Simulation summary

Al3PAs2 (P63mc) by GFN1-xTB (tight binding) (remark: without LO-TO splitting) -> highest Γ-point phonon frequency 429 cm^-1
SnSiO4 (Cmmm), -1.2% biaxial strain in the (010) plane by rigid-ion Morse (force field) -> average volume per atom 9.9 Å3/atom
PTaO4 (Cmmm) by DFT (PBE) (remark: without LO-TO splitting) -> highest Γ-point phonon frequency 629 cm^-1
rocksalt MgS, +1.5% biaxial strain parallel to (111) by TASK -> harmonic average of the effective mass of holes over crystal directions 0.579 m_0
α-HfNBr by optB88-vdW -> average volume per atom 21.1 Å3/atom; vs observed: volume 21.12 Å³/atom (diffraction)
Cr3RuCN3 (P3m1), on the lattice of Mo3RuCN3 by r2SCAN+rVV10 -> density of states within about 0.2 eV of the Fermi energy 0.475 states/eV per atom, spin polarization around the Fermi energy 36.56 %, maximum site-projected spin moment 1.868 μ_B
TiVO4 (P21/c), -1.5% biaxial strain in the (001) plane by DFT (PBEsol) -> calculated E_g 0.00 eV
MgCdPI (P3m1), +0.5% biaxial strain parallel to (0001) by PBEsol+D3(BJ) -> calculated minimum direct band gap 0.604 eV
SnGeSeTe (P4mm) by DFT (PBE) (remark: doubtful: the gap is so narrow that the bands may be inverted) -> CBM effective mass 0.22 m_0
FePt2Ni (P4/mmm) by SevenNet-0 (machine-learned potential) -> average volume per atom 13.6 Å3/atom
Sr2FeTaO6 (P4/mmm) by DFT (PBEsol) -> lattice parameter along the a axis 3.923 Å, cell length c 8.007 Å, ρ 6.844 g/cm³, ⟨d_NN⟩ 2.094 Å, shortest Ta–neighbor distance in the first coordination shell 1.960 Å, first-shell Ta bond distance (max.) 1.962 Å
AgSbI4 (P3m1) by PBE+D3(BJ) -> average volume per atom 33.5 Å3/atom
ordered W0.5Mo0.5Se2, two-dimensional structure, ε = +2.25% along the shortest lattice translation, zero transverse strain by GLLB-SC -> CBM effective mass 0.40 m_0
TlNbC2 (P63mc) by DFT (PBEsol) -> average volume per atom 16.2 Å3/atom
Al2O3 (R-3) by mBJ -> harmonic average of the effective mass of holes over crystal directions 2.474 m_0
BaMn2As2 (I4/mmm), +0.5% biaxial strain in the (001) plane by DFT-LDA -> magnetization M 0.00 μ_B/atom